Calculated properties

hexagonal SiGa (space group P6$_{3}$mc), at 2 GPa by PET-OMAD-S (machine-learned potential) -> volume 20 Å3/atom
MoP (space group P-6m2) by LAK -> volume 15 Å3/atom [experiment: volume 14.35 Å³/atom (diffraction)]
monoclinic CoFe (space group P2$_{1}$/m) by MACE-MPA-0 (machine-learned potential) -> volume 12 Å3/atom [experiment: CoFe (Pm-3m): volume 11.66 Å³/atom (diffraction)]
monoclinic AuInSn (space group Cm), +3% biaxial strain in the (001) plane by r2SCAN -> volume 25 Å3/atom
rhombohedral Al$_{3}$BAs$_{4}$ (space group R3m) by PBEsol -> volume 21 Å3/atom
ZrC2 (space group I41/amd) by LDA -> volume 16 Å3/atom
HfNbC2 (space group P-6m2) by PET-OMat-S (machine-learned potential) -> volume 12 Å3/atom
trigonal Cd$_{6}$S$_{3}$Se$_{2}$Te (space group P31m), +3% uniaxial strain along [1-100] by PET-OMAD-S (machine-learned potential) -> volume 27 Å3/atom
Ta2MoCN2 (space group P-6m2, hexagonal) by PBEsol -> volume 11 Å3/atom
trigonal Sc$_{2}$InN$_{3}$ (space group P$\bar{3}$m1) by PW91 -> volume 12 Å3/atom
KNaCrO3 (space group C2/c) by PBE+U -> volume 14 Å3/atom
Mg2SiO4 (space group Fd-3m) by r2SCAN -> volume 9 Å3/atom [experiment: volume 9.36 Å³/atom (diffraction)]
wurtzite CdS (space group P6$_{3}$mc) by PBEsol -> volume 25 Å3/atom [experiment: volume 25.12 Å³/atom (diffraction)]
SnSiO4 (space group P21) by PBE -> volume 17 Å3/atom
MgScSe2I (space group I-4m2), at 6 GPa by optB86b-vdW -> volume 26 Å3/atom
trigonal InAl$_{3}$N$_{4}$ (space group P3m1), at 5 GPa by PET-OMat-S (machine-learned potential) -> volume 12 Å3/atom
Al, at 6 GPa by rSCAN -> volume 15 Å3/atom [experiment: Al (Fm-3m) at ambient pressure: volume 16.60 Å³/atom (diffraction)]
monoclinic Au$_{3}$Cu$_{3}$Sn$_{2}$ (space group Pm) by PBEsol -> volume 17 Å3/atom
tetragonal Cs$_{3}$BrI$_{2}$ (space group I4/mmm), -1.5% biaxial strain in the (001) plane by PBEsol -> volume 52 Å3/atom
orthorhombic ZrTiSe$_{4}$ (space group Cmmm) by MACE-MPA-0 (machine-learned potential) -> volume 25 Å3/atom [experiment: ZrTiSe4 (P2/m): volume 23.13 Å³/atom (diffraction)]
orthorhombic Co$_{5}$Ru$_{3}$Si$_{2}$Ge$_{2}$ (space group Pmm2) by PET-OMat-S (machine-learned potential) -> volume 12 Å3/atom
orthorhombic Ta$_{2}$NbC$_{3}$ (space group Immm), -3.6% uniaxial strain along [100] by MACE-MPA-0 (machine-learned potential) -> volume 11 Å3/atom
Cs2AuF4 (space group I4/mmm), +1.2% biaxial strain in the (001) plane by PET-MAD-S 1.6 (machine-learned potential) -> volume 22 Å3/atom
NiCu (space group Pmma) by MACE-MPA-0 (machine-learned potential) -> volume 11 Å3/atom
tetragonal double perovskite Sr$_{2}$NiOsO$_{6}$ by PBE+U -> volume 13 Å3/atom
cubic MgCr$_{4}$O$_{8}$ (space group F$\bar{4}$3m), spins ferromagnetic by PBE -> volume 11 Å3/atom
monoclinic Cd$_{6}$SSe$_{2}$Te$_{3}$ (space group Cm), -2.25% biaxial strain in the (001) plane by PET-OMAD-S (machine-learned potential) -> volume 30 Å3/atom
tetragonal CsSb$_{4}$F$_{13}$ (space group I$\bar{4}$) by PBE+D3(BJ) -> volume 17 Å3/atom [experiment: CsSb4F13 (I4/m): volume 17.51 Å³/atom (diffraction)]
hexagonal WMoS$_{4}$ (space group P$\bar{6}$m2) by rev-vdW-DF2 -> volume 18 Å3/atom
cubic KNbO$_{3}$ by PBEsol -> volume 13 Å3/atom [experiment: KNbO3 (P4mm): volume 12.98 Å³/atom (diffraction)]
Co11Zn6B6 (space group Pmmm) by PBE -> volume 10 Å3/atom
monoclinic GeSn$_{2}$N$_{4}$ (space group P2$_{1}$/m), +2% biaxial strain in the (001) plane by PET-OMat-S (machine-learned potential) -> volume 16 Å3/atom